DFT results

PBE0 predicts that Li3TaO4 (No. 31) has a formation energy from the elements of -2.57 eV atom⁻¹.
r2SCAN+U predicts that Mg24Zn4V3MoO32 (No. 123) has a calculated bandgap of 0.62 eV.
r2SCAN predicts that Ti6Ta3Pb4C6Sb2 (No. 12) has a B0 of 65 GPa.
r2SCAN predicts that HfRh (No. 63) has a total DOS at the Fermi energy of 0.532 per eV per atom.
r2SCAN gives Sn2Ta2O7 (P2/c) an atomic volume of 15.6 A^3/atom. In experiments on Sn2Ta2O7 (Fd-3m), the volume is 13.08 Å³/atom (diffraction).
HSE06+D3 gives CsZnSi3As5 (P2221) a ρ_calc of 4.74 g cm⁻³ and an energy relative to competing phases of 102 meV/atom.
r2SCAN+U gives CrNbMo2O10 (No. 85) a shear modulus of 59 GPa and a Young modulus of 130 GPa.
r2SCAN predicts that Mn3V3O8 (No. 2) has a ρ_calc of 4.85 g cm⁻³ and a cohesion energy of 5.70 eV atom⁻¹.
r2SCAN gives Na7Nb2O9 (No. 2) a calculated Eg (direct) of 1.29 eV.
r2SCAN predicts that Pt2Si3 (No. 187) has a ρ_calc of 9.09 g cm⁻³, an energy relative to competing phases of 110 meV/atom, a cohesion energy of 5.51 eV atom⁻¹ and a total DOS at the Fermi energy of 0.27 per eV per atom.
r2SCAN predicts that ZrIr (No. 62) has an atomic volume of 18.4 A^3/atom. When ZrIr (Pm-3m) is measured, the volume is 18.26 Å³/atom (diffraction).
HSE06 gives In3W2Te3Se4 (No. 174) a calculated bandgap of 1.21 eV.